compound, space group, system, experiment, theory, remark, result
cesium thallium fluoride (CsTlF2), P21/c, -, -, r2SCAN+rVV10, -, ΔEf -2.4 eV atom⁻¹
Ca-Sc-Pd compound CaScPd2, Fm-3m, -, -, r2SCAN+rVV10, -, crystal density 6.48 g/cm³; energy relative to competing phases 81 meV/atom; E_coh 4.54 eV atom⁻¹; D(EF) 0.51 per eV per atom
platinum indium arsenide (Pt5InAs), P4/mmm, -, -, r2SCAN, -, magnetic moment per atom 0.0 μB per atom
Na3BO3, P21/c, gap: HSE06, -, the Bethe-Salpeter equation (on r2SCAN's bands), -, Bethe-Salpeter binding energy Eb of the first singlet exciton 1.109 eV; energy offset ΔE of the lowest optically bright exciton from the lowest singlet state 822 meV; splitting between the lowest singlet and the first non-dark singlet 44 meV; total oscillator strength f_tot of the first bright exciton 0.20 per nm³; lowest bright exciton oscillator strength for optimally polarised light 0.6 per nm³; singlet–triplet exchange splitting of the lowest exciton 133.5 meV
AsCuGe2V4, I4/mcm, -, -, r2SCAN, -, crystal density 7.25 g/cm³; E_coh 4.48 eV atom⁻¹; D(EF) 0.439 per eV per atom
anti-rutile dititanium nitride, -, -, formation enthalpy -397.4 kJ/mol (handbook value quoted as experimental), r2SCAN, -, ΔEf -1.5 eV atom⁻¹
Ba-Rh compound BaRh, Pnma, -, -, r2SCAN, -, ΔEf -0.2 eV atom⁻¹
1000 nm layer of Ga21In15N36 (doping concentration 1E18/cm³) with strontium impurities, -, -, -, "HSE06 with charge correction, band edges from PBE+U corrected to HSE06", -, energy of the defect level above the VB edge 0.7781 eV
mercury uranium oxide (HgU2O7), C2/m, -, -, r2SCAN+rVV10, -, magnetic moment per atom 0.0 μB per atom
Nb2O12Se2Te, C2, -, -, HSE06+D3, -, mean atomic volume 14 A^3/atom
Br2Se2Ta, P-1, -, -, r2SCAN+rVV10, -, mean atomic volume 26 A^3/atom
hafnium tin oxide (HfSnO4), Cmmm, -, -, an optimally tuned hybrid (PBE-based), -, tuned fraction of short-range exact exchange 26.1 %; position variance ⟨r²⟩ − ⟨r⟩² of the tuning Wannier function 0.91 Å²
barium beryllium sulfide (BaBeS2), C2/c, (010) surface plane, -, r2SCAN+rVV10, -, ionization energy 4.2 eV
Ti-Cu-Cd compound Ti2CuCd, P4mm, -, -, r2SCAN, -, D(EF) 0.337 per eV per atom
praseodymium protactinium oxide (PrPaO4), P4/mmm, "ion: Cu, by: interstitial, directions: 1", -, "r2SCAN (on a learned potential's structures, which DFT didn't relax again where its forces were small, with any size correction from that potential's own relaxations)", -, Cu interstitial migration barrier 2.08 eV
CdTe doped with phosphorus (10^17.5 cm⁻³) and indium (10^16.3 cm⁻³) at a growth temperature of 480 °C and an anion share of 0.3, -, -, -, VASP (PBEsol with hybrid band edges), "in holes, at the solubility limit", log10 of the maximum achievable doping in cm⁻³ 16.44
AlCuP2S6, P-3, -, -, HSE06+D3, -, mean atomic volume 19 A^3/atom
CsLiWO4 (cesium lithium tungstate), P31c, -, -, PBEsol, -, magnetic moment per atom 0.0 μB per atom
lithium neptunium oxide (Li3NpO5), C2/m, (001) surface plane, -, r2SCAN+rVV10, -, semilocal ionization energy 7.58 eV; semilocal electron affinity χ = E_vac − EC 6.45 eV
AsCd2Cl2, P21/c, -, -, r2SCAN, -, crystal density 4.71 g/cm³; energy relative to competing phases 3 meV/atom; E_coh 2.42 eV atom⁻¹
Er-Cr-Al compound ErCr4Al8, I4/mmm, -, -, r2SCAN, -, mean atomic volume 16 A^3/atom
CuGaI4, I-4, -, -, HSE06, -, theoretical bandgap energy 2.8 eV
"Si: the Si(001) surface with 1 Cl, 1 Ge and 3 H added, structure 446ae9", -, -, -, our DFT code (PBEsol), -, energy referenced to the starting point 0.47 eV
aluminum hafnium sulfide (Al4Hf3S12), C2/m, -, -, HSE06, -, theoretical bandgap energy 2.0 eV